compound	symmetry	system	theory	remark	result	expt.
NiTi2O5	Cmcm	(001) surface, 14.8 Å film	SevenNet-l3i5 (machine-learned potential)	-	surface energy 1.13 J/m2	-
La3Au3Bi4	I-43d	Ni substituting for Au, 1 in 12	HSE06 hybrid DFT	-	calculated widest gap near the Fermi level 0.611 eV; calculated gap between filled and empty levels 0.000 eV	-
hexagonal MgSn5	P-62m	-	r2SCAN meta-GGA	-	density of states within about 0.2 eV of the Fermi level 0.494 states/eV per atom	-
Sr2Mn2SnO8	C2/m	(110) surface, 10.4 Å film	GGA-PBEsol	-	magnetic moment 0.46 μB/atom	-
hexagonal CsMo3Te3	P6_3/m	(0001) surface plane, 11.4-Å-thick slab	GGA-PBEsol	-	surface energy 0.75 J/m2	-
hexagonal In2Bi3Sb	P-6m2	-	PET-OMat-S (machine-learned potential)	doubtful: the cell and its end members may not have kept one structure	energy of mixing from InBi2 and InSb2 in the P6/mmm structure 4.954 meV/atom	-
rhombohedral TiIr2RhAl4	R-3m	gallium replacing aluminum (8-fold site), 1-in-16 replacement	r2SCAN meta-GGA	not the ground state	substitution energy 0.59 eV	-
tetragonal Pt2CuAl	I4/mmm	(100) surface plane, 4.0-Å-thick slab	r2SCAN+SOC	-	work function 5.06 eV	-
hexagonal ordered TiCl1.5Br1.5	P-62m	neutral titanium vacancy defect, 24 atoms/cell	r2SCAN50	-	calculated gap between filled and empty levels 3.427 eV	-
tetragonal LiCuIn2Se4	I-42m	-	r2SCAN meta-GGA	-	calculated widest gap near the Fermi level 0.631 eV; calculated gap between filled and empty levels 0.631 eV	LiCuIn2Se4 (alloy, I-42d): band gap 1.5 eV
PdRuF6	R-3	(10-10) surface, 7.2 Å film	HSE06 hybrid DFT	doubtful	electron affinity 5.94 eV	-
In2PAs	P-6m2	(11-20) surface, 5.8 Å film	PBEsol+D3(BJ)	doubtful: it includes the strain energy of another functional's geometry	surface energy 0.97 J/m2	-
tetragonal Sr2Ag3AlSn4	P-4m2	neutral silver vacancy defect (5-fold site), 30 atoms/cell	HSEsol	-	density of states within about 0.4 eV of the Fermi level 0.264 states/eV per atom	-
tetragonal MnPd3Al4	P4/mmm	(110) surface plane, 10.5-Å-thick slab	GGA-PBEsol	-	density of states within about 0.2 eV of the Fermi level 0.471 states/eV per atom; spin polarisation near the Fermi level -22.96 %; largest spin moment on one atom 2.951 μB	-
tetragonal La3Zn2Al	P4/mmm	(110) surface plane, 13.0-Å-thick slab	r2SCAN meta-GGA	-	surface energy 0.84 J/m2	-
rhombohedral Zn6S5Te	R3	phosphorus replacing sulfur (site 3 of 3), 1-in-20 replacement	AK13	doubtful	net spin moment of the cell 1 μB	-
La8P4SeS2	C2/m	-	r2SCAN meta-GGA	-	bulk modulus 69 GPa	-
rhombohedral MgVF6	R-3	chlorine replacing fluorine, 1-in-24 replacement	r2SCAN meta-GGA	doubtful: the cells may differ in a second way, such as a distortion that only some of them made, so their differences needn't come from the stated change	density of states within about 0.4 eV of the Fermi level 0.115 states/eV per atom	-
orthorhombic AgInS2	Pmn2_1	arsenic replacing sulfur (next to 1 Ag and 3 In), 1-in-16 replacement	DFT-LDA	-	density of states within about 0.4 eV of the Fermi level 0.144 states/eV per atom	-
HfSnSSe3	-	neutral S-on-Sn antisite in a sheet, 24-atom cell, from the pure elements	MS1	doubtful: it includes the strain energy of another functional's geometry	formation energy 2.28 eV	-
MoZr2N3	P21/m	-	MACE-MPA-0 (machine-learned potential)	-	bulk modulus 261 GPa	-
YIrGa	Pnma	(001) surface, 7.7 Å film	HSE06 hybrid DFT	doubtful: it includes the strain energy of another functional's geometry	surface energy 1.57 J/m2	-
orthorhombic Bi2GeO5	Cmc2_1	-	MACE-MPA-0 (machine-learned potential)	-	formation energy -1.60 eV/atom	-
HfV3Co4Si4	Pm	-	GGA-PBEsol	-	volume 12.3 Å³/atom	-